Simulation summary

compound; symmetry; case; method; remark; result; observed
Fe6PdPt; P4/mmm, tetragonal; -; DFT (PBEsol); -; "DOS within ~0.4 eV of E_F 1.144 states/eV per atom; electron spin polarization in an energy window around E_F -38.97 %; maximum atom-resolved spin moment 2.655 μ_B"; -
B2 KCl; Pm-3m; (110) surface, 13.6 Å film; HSE06@PBE; -; E_vac − E_VBM 6.57 eV; KCl (Fm-3m): ionisation energy = 8.72 eV (photoelectric threshold)
Cu3Pt; Pm-3m, cubic; (111) slab, slab thickness = 10.8 Å; optB88-vdW; -; computed bandgap energy 0.00 eV; bulk Cu3Pt (ordered L1_2, Pm-3m): band gap = 0 eV (metallic, no gap)
InGaO3; Cm; As substituting for O (next to 2 Ga), 1 in 18; DFT (PBE); doubtful: the cells may differ in a second way, such as a distortion that only some of them made, so their differences needn't come from the stated change; mean distance between the dopant and its 2 nearest neighbours 2.197 Å; -
ordered W0.5Mo0.5; Cmmm, orthorhombic; (100) slab, slab thickness = 11.1 Å; r2SCAN meta-GGA; doubtful: it includes the strain energy of another functional's geometry; surface energy γ 3.89 J/m2; -
SrAgAs; P63/mmc; neutral As-on-Ag antisite, 24-atom cell, from the pure elements; DFT (PBEsol); -; formation enthalpy 0.64 eV; -
Al6MoTi; C2/m, monoclinic; neutral N at an interstitial site (N_i), supercell size: 24 atoms, reference: pure elements; AM05; doubtful: it includes the strain energy of another functional's geometry; formation enthalpy 0.16 eV; -
ordered W0.5Mo0.5Si2; C2/m, monoclinic; (100) slab, slab thickness = 3.9 Å; DFT (PBEsol); -; DOS within ~0.2 eV of E_F 1.179 states/eV per atom; -
AlCuSe4Si; I-4, tetragonal; neutral Cu antisite on the Si site (CuSi), 35-atom supercell; DFT (PBE); doubtful; "cell spin magnetic moment 0.195 μ_B; maximum atom-resolved spin moment 0.031 μ_B"; -
PtSeTe; P3m1, trigonal; -; DFT (PBE); -; "DOS within ~0.2 eV of E_F 0.326 states/eV per atom; mean Fermi velocity ⟨v_F⟩ 5.407 10⁵ m/s"; -
MoN3W2; P-6m2, hexagonal; C at the N position (CN) (next to 6 W), biaxial ε_∥ = +2% on (0001), doping level 1/12; DFT (PBEsol); -; "unit-cell edge length a 2.901 Å; cell length c 8.463 Å; mean distance between the dopant and its 6 nearest neighbours 2.185 Å; relative variation of the volume per atom -0.097 %"; -
dicopper oxide; Pn-3m, cubic; -; optB88-vdW; -; formation energy per atom -0.49 eV per atom; formation enthalpy = -168.6 kJ/mol (cuprite, 298 K)
ordered Ga0.125Al0.875As; C2/m, monoclinic; neutral Al antisite on the As site (AlAs) (site 1 of 3), supercell size: 32 atoms, reference: pure elements; SevenNet-0 (machine-learned potential); -; formation enthalpy 1.06 eV; -
AlAs2In2Sb; P3m1, trigonal; -; PET-OMAD-S (machine-learned potential); -; "C44 22.13 GPa; Poisson's ratio (Voigt–Reuss–Hill average) 0.300; empirically estimated Vickers hardness 3.555 GPa; speed of sound (longitudinal, polycrystalline) 3.999 km/s; transverse sound velocity v_t of the polycrystalline aggregate 2.136 km/s; θ_D from the mean sound velocity 233.0 K"; -
C5HfSi4; I-4, tetragonal; -; DFT (PBEsol); -; average volume per atom 11.3 Å³/atom; -
HfSe4Sn; P2/m, monoclinic; atomically thin sheet, number of layers: 1; RPBE; doubtful: it includes the strain energy of another functional's geometry; formation energy per atom -0.76 eV per atom; -
nickel; -; (111) slab, slab thickness = 4.1 Å; DFT-LDA; -; computed bandgap energy 0.00 eV; bulk Ni (Fm-3m): band gap = 0 eV (a metal, no gap)
BrPZn2; P3m1, trigonal; Si at the P position (SiP), 1/9 substitution; PET-MAD-S 1.6 (machine-learned potential); -; ΔE_sub 2.11 eV; -
ordered MgS0.25Se0.75; R3m, rhombohedral; neutral vacancy on the Se sublattice (VSe) (site 2 of 3), supercell size: 32 atoms, reference: pure elements; MACE-MPA-0 (machine-learned potential); -; formation enthalpy 4.44 eV; -
carborundum; P-6m2, hexagonal; atomically thin sheet, N = 3 layers; rev-vdW-DF2; -; computed lowest direct band-gap energy E_dir 2.013 eV; bulk SiC (3C, F-43m): smallest direct gap = 6.0 eV (298 K)
Ruddlesden–Popper Li2Nb2O7Sr; Cmcm, orthorhombic; -; DFT (PBE); -; "unit-cell edge length a 18.24 Å; b lattice parameter 5.633 Å; cell length c 5.622 Å"; a = 18.007, b = 5.598, c = 5.592 Å (diffraction, on the paper's own axes)
SnPtTe4; P2/m; Ta substituting for Sn, 1 in 4; PBE+D3(BJ); -; DOS within ~0.4 eV of E_F 0.492 states/eV per atom; -
manganese(II) selenide; Fm-3m, cubic; -; DFT (PBE); -; magnetization M 2.08 μ_B/atom; -
ordered Hf0.25Ti0.75N; C2/m, monoclinic; (010) slab, slab thickness = 6.1 Å; DFT (PBEsol); -; "average distance from each atom to its closest neighbor 2.013 Å; distance between the top and bottom atomic planes of the slab 4.529 Å; minimum interatomic distance 1.944 Å"; -
Ga2InN3; Cmc21, orthorhombic; -; DFT (PBEsol); -; formation energy per atom -0.38 eV per atom; -
C38-type manganese aluminum germanide; -; -; SevenNet-l3i5 (machine-learned potential); -; formation energy per atom -0.24 eV per atom; -
chalcopyrite copper aluminium diselenide; -; neutral Al antisite on the Cu site (AlCu), supercell size: 32 atoms, reference: pure elements; SevenNet-l3i5+D3(BJ) (machine-learned potential); -; formation enthalpy 0.48 eV; -
HfN3VZr; P3m1, trigonal; Ti at the Zr position (Ti_Zr), 1/4 substitution; DFT (PBEsol); doubtful: the cells may differ in a second way, such as a distortion that only some of them made, so their differences needn't come from the stated change; ΔE_sub -0.06 eV; -
ordered Mg0.25Zn0.75O; P3m1, trigonal; (11-20) slab, slab thickness = 4.9 Å; DFT (PBEsol); -; "average distance from each atom to its closest neighbor 1.899 Å; distance between the top and bottom atomic planes of the slab 3.291 Å; minimum interatomic distance 1.854 Å"; -
Al2GaN3; Cm, monoclinic; -; DFT (PBE); -; "unit-cell edge length a 16.40 Å; b lattice parameter 3.157 Å; cell length c 5.103 Å"; -
Ga2InO6Y; R3, rhombohedral; -; DFT (PBEsol); -; average volume per atom 11.6 Å³/atom; -
Ga2N3Sc; P63mc, hexagonal; Cd at the Ga position (CdGa) (site 1 of 2), 25% Cd substitution; DFT (PBE); -; "cell spin magnetic moment 1 μ_B; maximum atom-resolved spin moment 0.650 μ_B"; -